Simulation summary

r2SCAN+U predicts that VSrBaO4 [P4/nmm] has an E_form of -3.0 eV per atom.
r2SCAN+rVV10 predicts that As [R3m] has a cell volume per atom of 23 Å3/atom. Experimentally, As (R-3m) has a volume of 21.30 Å³/atom (4 K, diffraction).
r2SCAN+U gives Al5Cr3O12 [P1] a volumetric mass density of 4.46 g cm⁻³ and an energy relative to competing phases of 18 meV atom⁻¹.
r2SCAN+rVV10 predicts that InCsTe3 [P2_1/c] has a cell volume per atom of 42 Å3/atom.
r2SCAN+rVV10 predicts that AlLi3S3 [P2_1] has a magnetic moment per atom of 0.0 μ_B/atom.
HSEsol predicts that ScAgP2Se6 [P-31c] has a magnetic moment per atom of 0.0 μ_B/atom.
r2SCAN+U predicts that TiMnO4 [I4_1md] has a maximum local magnetic moment of 2.56 Bohr magnetons, a magnetization of 0.00 T and an energetic preference for ferromagnetism over the lowest-lying alternative ordering of -5.9 meV per magnetic atom.
r2SCAN+rVV10 predicts that WO3 [C2] has a volumetric mass density of 7.42 g cm⁻³, an energy relative to competing phases of -65 meV atom⁻¹ and a cohesion energy of 6.56 eV per atom. When WO3 (P21/c) is measured, the cohesive energy is 2439.8 kJ/mol (atomisation enthalpy at 298 K). When WO3 (monoclinic, P21/c) is measured, the density is 7.2 g/cm³.
r2SCAN+U predicts that βII-FeLi2SiO4 has a magnetic moment per atom of 0.0 μ_B/atom.
DFT-r2SCAN predicts that Rb2PoCl6 [P4_2/m] has a cell volume per atom of 38 Å3/atom.
DFT-r2SCAN gives Cr7Mo2N10 [P2/m] a computed energy gap of 0.0 eV.
rev-vdW-DF2 predicts that ErLiS2 [P6_3mc] (remark: 4f moments left out) has a magnetic moment per atom of 0.0 μ_B/atom.
r2SCAN+U predicts that FeNi2SbO6 [R3] has a volumetric mass density of 6.19 g cm⁻³.
r2SCAN+rVV10 gives TiNiCu4Se4 [I-4] a volumetric mass density of 6.39 g cm⁻³, an energy relative to competing phases of 156 meV atom⁻¹ and a cohesion energy of 4.09 eV per atom.
DFT-r2SCAN predicts that W17Nb3 [R3m] has a shear modulus of 137 GPa and a Young's modulus E of 357 GPa.
DFT-r2SCAN predicts that SnRa2K4As4 [Cc] (species: O2, start: crystal) has an exothermicity of the O2 uptake reaction of 6.61 eV per molecule and a relative mass taken up as O2 in the first step of 6.2 %.
DFT-PBE gives LaRhB [P63/mmc] a cell volume per atom of 18 Å3/atom.
DFT-HSE06 gives HfNa2O3 [C2/m] a cell volume per atom of 12 Å3/atom.
DFT-r2SCAN gives HoRhCuSi2 [P4/nmm] a volumetric mass density of 8.16 g cm⁻³, an energy relative to competing phases of -2 meV atom⁻¹ and a density of states at the Fermi level of 0.27 per eV per atom.
DFT-r2SCAN gives Pb3Gd5 [P6_3/mcm] a magnetic moment per atom of 4.8 μ_B/atom.
DFT-PBE gives CsAu5Se3 [Ibam] a cell volume per atom of 32 Å3/atom.
r2SCAN linear response predicts that PdCuO2 [I4_122] (transition: Néel) has a Curie-Weiss temperature from linear response of -143 K.
DFT-PBE predicts that NbTaTe [P4/nmm] has a cell volume per atom of 23 Å3/atom.
r2SCAN+U predicts that FeTi3O8 [Cmmm] has a cell volume per atom of 10 Å3/atom.